First-principles data

| compound | symmetry | case | functional | result | lab value |
|---|---|---|---|---|---|
| CaPtO3 | Cmcm | - | r²SCAN | lattice parameter a 3.151 Å; length of lattice vector b 9.911 Å; c-axis lattice parameter 7.373 Å; crystal density 8.169 g/cc; average nearest-neighbor distance ⟨dNN⟩ 2.087 Å; mean interatomic distance between platinum and its 6 nearest neighbouring atoms 2.042 Å | a = 3.126, b = 9.92, c = 7.351 Å (diffraction, on the paper's own axes) |
| TaNbWMn | Imm2 | - | r²SCAN | lattice parameter a 4.450 Å; length of lattice vector b 4.455 Å; c-axis lattice parameter 6.295 Å; crystal density 13.64 g/cc; average nearest-neighbor distance ⟨dNN⟩ 2.725 Å; mean interatomic distance between tungsten and its 8 nearest neighbouring atoms 2.726 Å | - |
| HfSn₂ | Cmcm | - | r²SCAN | lattice parameter a 4.130 Å; length of lattice vector b 15.71 Å; c-axis lattice parameter 4.201 Å; crystal density 10.14 g/cc; average nearest-neighbor distance ⟨dNN⟩ 2.970 Å; minimum distance from Sn to its nearest neighbors 2.946 Å | - |
| Cs₃TaS₂Se₂ | Fmm2 | - | HSE06 | lattice parameter a 10.77 Å; length of lattice vector b 13.39 Å; c-axis lattice parameter 8.893 Å; crystal density 4.150 g/cc; average nearest-neighbor distance ⟨dNN⟩ 2.766 Å; minimum distance from S to its nearest neighbors 2.252 Å | - |
| 2H-MoTe2 | P63/mmc | -1% uniaxial strain along [1-100] | r2SCAN+rVV10 | lattice parameter a 3.518 Å; c-axis lattice parameter 14.21 Å; crystal density 7.611 g/cc; average nearest-neighbor distance ⟨dNN⟩ 2.713 Å; minimum distance from Te to its nearest neighbors 2.713 Å; longest Te bond length in the first coordination shell 2.721 Å | unstrained MoTe2 (2H (α), P63/mmc): density = 7.8 g/cm³; unstrained MoTe2 (2H, P63/mmc): a = 3.519, c = 13.964 Å (slightly Te-deficient, MoTe2-x with x 0.01-0.1) |
| GaAl₂B₂As₅ | Imm2 | - | r²SCAN | lattice parameter a 3.724 Å; length of lattice vector b 3.732 Å; c-axis lattice parameter 27.24 Å; crystal density 4.561 g/cc; average nearest-neighbor distance ⟨dNN⟩ 2.288 Å | - |
| TiSi3C4 | P3m1 | - | r²SCAN | lattice parameter a 3.126 Å; c-axis lattice parameter 10.40 Å; crystal density 3.399 g/cc; average nearest-neighbor distance ⟨dNN⟩ 1.906 Å | - |
| SnGe2 | C2/m | - | PBEsol | lattice parameter a 7.311 Å; length of lattice vector b 12.71 Å; c-axis lattice parameter 4.176 Å; crystal density 5.501 g/cc; average nearest-neighbor distance ⟨dNN⟩ 2.528 Å; mean interatomic distance between tin and its 4 nearest neighbouring atoms 2.711 Å | - |